Simulation summary

formula & space group & system & method & remark & result & expt. \\
\hline
MnVAsPb & P3m1 & - & DFT (PBEsol) & - & D$_{calc}$ 9.503 g/cm³; average nearest-neighbour interatomic distance 2.523 angstrom; cell length a 3.266 angstrom; length of lattice vector c 7.340 angstrom; average nearest-neighbor distance at the 6-coordinate Pb site 2.855 angstrom & - \\
Sc$_{2}$LuAlO$_{6}$ & R3 & - & HSE06 hybrid DFT & - & calculated energy gap 6.5 eV & - \\
CaF2-type NiSi$_{2}$ & - & [001] axis strained uniaxially by -1.2% & RPBE & - & atomic volume 14 Å³ per atom & unstrained NiSi2 (Fm-3m): volume = 13.17 Å³/atom (diffraction) \\
zinc-blende Si$_{0.5}$Ge$_{0.5}$ & - & +2.4% (110) biaxial strain, out-of-plane dimension fixed & DFT-LDA & - & strain energy E$_{s}$ 15.21 meV/atom; half-trace of the in-plane stress tensor (compression negative) 4.689 GPa & - \\
GaBi & F-43m & on the lattice of GaSb & DFT-LDA & doubtful & DOS near E$_{F}$ (about ±0.2 eV) 0.065 states/eV per atom & - \\
RuO2 & P42/mnm & - & PET-OMat-S (machine-learned potential) & - & atomic volume 11 Å³ per atom & volume = 10.46 Å³/atom (diffraction) \\
3R-CuAlO$_{2}$ & - & under biaxial strain of -1.2% in the (0001) plane & rigid-ion Morse (force field) & - & atomic volume 10 Å³ per atom & unstrained CuAlO2 (R-3m): volume = 10.04 Å³/atom (diffraction) \\
B1 NbC & - & - & PET-MAD-S 1.6 (machine-learned potential) & - & atomic volume 11 Å³ per atom & volume = 11.16 Å³/atom (diffraction) \\
ordered PbSe$_{0.25}$S$_{0.25}$Te$_{0.5}$ & P4/mmm & +4.5% shear, axes [001] and [110] & r2SCAN0 & - & calculated E$_{g}$^dir 0.883 eV & - \\
Hf$_{2}$Ti$_{2}$CN$_{3}$ & Cm & under biaxial strain of -0.8% in the (001) plane & r2SCAN meta-GGA & - & longest N bond length in the first coordination shell 2.243 angstrom; (001) out-of-plane strain 0.473 % & - \\
Nb$_{2}$TiVSe$_{8}$ & C2/m & - & DFT (PBEsol) & - & atomic volume 20 Å³ per atom & - \\
SnO2 & P6222 & - & SevenNet-0+D3(BJ) (machine-learned potential) & - & energy relative to the R32 phase 6.14 meV/atom & - \\